Computed values

| Crystal | Space group | Case | experimental value | Functional | Remark | Result |
|---|---|---|---|---|---|---|
| Ag2 In5 Sr1 | No. 71 | - | - | r2SCAN meta-GGA | - | crystallographic density D$_{x}$ 7.24 g/cm^3; E$_{hull}$ (compound itself excluded from the hull) 22 meV per atom; E$_{coh}$ 2.70 eV/atom; N(E$_{F}$) 0.32 per eV per atom |
| chalcopyrite-type ZnGeP$_{2}$ | - | - | - | PBEsol, with the gap widened to HSE06's | - | electronic dielectric constant with a scissor shift to the HSE06 band gap 10.3; static dielectric constant with the band gap corrected to the HSE06 value 12.0 |
| S1 Sn2 Te1 | No. 6 | - | - | r²SCAN+rVV10 | - | bulk modulus B$_{0}$ 25 GPa |
| La1 Nb3 O9 | No. 12 | - | La1 Nb3 O9 (perovskite): band gap 3.22 eV | DD-RSH-CAM with spin-orbit coupling | - | theoretical bandgap energy 4.1 eV |
| monoclinic BaIrO$_{3}$ | No. 12 | - | net moment 0.006 μB/atom (a weak ferromagnet's, saturated only at 20 T, at 5 K) | r2SCAN meta-GGA | the magnetic order is undecided | max. atomic moment 0.30 μ_B; J$_{s}$ 0.00 T; magnitude of the spin polarisation of the Fermi-level density of states 0.00 %; lowest energy among non-FM spin configurations, referenced to FM -1 meV per magnetic atom |
| BaTi4O9 | Pmmn | - | band gap 3.7 eV | DD-r²SCANH with spin-orbit coupling | - | theoretical bandgap energy 5.0 eV |
| Ba1 Hf1 Nb1 O6 Sr1 | No. 216 | - | - | r2SCAN meta-GGA | the magnetic order is undecided | magnetic moment 0.0 μB per atom |
| Cr1 O5 Ta1 | No. 85 | - | - | r²SCAN+U+rVV10 | - | V/N 13 Å³/atom |
| Cu2CdSiSe2S2 | C2 | - | - | r2SCAN meta-GGA | - | modulus of rigidity (G) 29 GPa; Young's modulus E 76 GPa |
| Cu1 Ga1 S4 Sn1 | No. 82 | - | - | Boltzmann equation in r²SCAN+rVV10 | - | ratio of κ$_{L}$ in the most conductive direction to that in the least conductive at room temperature (Boltzmann transport, r²SCAN) 1.31; smallest principal value of the lattice thermal conductivity tensor at room temperature from the Boltzmann transport equation with r²SCAN 8.73 W m-1 K-1; mean phonon Γ/ω (r2SCAN+vdW, 300 K) 1.2 %; BTE-calculated mean phonon thermal conductivity κ$_{ph}$ at room temperature using the r²SCAN functional 9.65 W m-1 K-1 |
| SrGe2 | Pnma | - | - | HSE06 hybrid DFT | - | theoretical bandgap energy 0.8 eV |
| Cu2BeSnTe4 | I-4 | - | - | r²SCANh | - | theoretical smallest direct gap 1.05 eV; crystallographic density D$_{x}$ 5.89 g/cm^3; E$_{hull}$ (compound itself excluded from the hull) 0 meV per atom |
| As1 B1 Ba3 O3 | No. 194 | - | - | r2SCAN meta-GGA | - | crystallographic density D$_{x}$ 4.91 g/cm^3; E$_{hull}$ (compound itself excluded from the hull) -42 meV per atom; E$_{coh}$ 5.48 eV/atom |
| Ge1 S1 | No. 63 | - | Ge1 S1 (amorphous): density 3.31 g/cm³ | r²SCAN+D4 | - | crystallographic density D$_{x}$ 3.59 g/cm^3; E$_{hull}$ (compound itself excluded from the hull) 27 meV per atom |
| Ag1 Lu1 Se2 | No. 19 | - | - | r²SCAN's bands fitted to HSE06's (with spin-orbit coupling) | - | energy gap E$_{g}$ of the band structure used, at the HSE06+SOC level 2.11 eV |
| Nd3AlGe3 | Cmcm | - | - | r2SCAN meta-GGA | - | V/N 24 Å³/atom |
| Cl6 Cr1 In1 | No. 5 | - | - | derived from displacements and Berry phases for the dielectric response (r²SCAN) | - | mean polar phonon frequency 160 cm-1 |
| Ca3 Ge2 O7 | No. 36 | - | - | r2SCAN meta-GGA | - | lattice thermal conductivity along the most conductive direction at room temperature (BTE, r2SCAN) 5.18 W m-1 K-1 |
| Ba2 Ca1 O15 Sr2 Ti5 | No. 6 | - | - | r²SCAN with independent particles and HSE06's gap, at 589 nm | - | birefringence Δn at 589 nm for a photon energy below the direct gap 0.054; sub-direct-gap refractive index n(589 nm) 2.26 |
| Cu1 Se3 Th1 Tl1 | No. 63 | - | volume 26.79 Å³/atom (100 K, diffraction) | HSE06 hybrid DFT | - | V/N 28 Å³/atom |
| O4 Sn1 Zr1 | No. 65 | temperature: 300 | - | HSE06 hybrid DFT | - | HSE06 BTE lattice thermal conductivity κ$_{L}$ in the best-conducting direction at room temperature 40.23 W m-1 K-1; direction-averaged LTC in the isotopically pure limit at room temperature (phonon BTE at the HSE06 level) 31.30 W m-1 K-1; four-phonon scattering fraction for heat-carrying phonons at room temperature (BTE, HSE06) 3.5 %; Λ$_{50}$ at room temperature (phonon BTE, HSE06) 63.3 nm; a-axis lattice thermal conductivity at room temperature (BTE, HSE06) 24.82 W m-1 K-1; κ$_{L}$ along b at room temperature (BTE, HSE06) 26.20 W m-1 K-1 |
| Al2 B6 Sc1 | No. 191 | - | - | r2SCAN meta-GGA | - | ratio of the two largest principal plasma energies (smaller/larger) 0.50; fraction of incident solar radiation absorbed by a flat surface 45 %; T$_{vis}$ (daylight, 10 nm thick film) 35 %; localised surface plasmon Q factor (−ε$_{1}$/ε$_{2}$) for 633 nm light 0.00; reflectance R at λ = 633 nm 51 %; ΔR between polarizations at 633 nm 18 points |
| rock-salt ZrN | - | - | electron–phonon coupling constant 0.67 | linear response in r²SCAN | - | electron-phonon mass enhancement parameter λ at the r2SCAN level 0.84 |
| scheelite-type KTcO$_{4}$ | No. 88 | - | - | HSE06 hybrid DFT | - | theoretical bandgap energy 5.0 eV |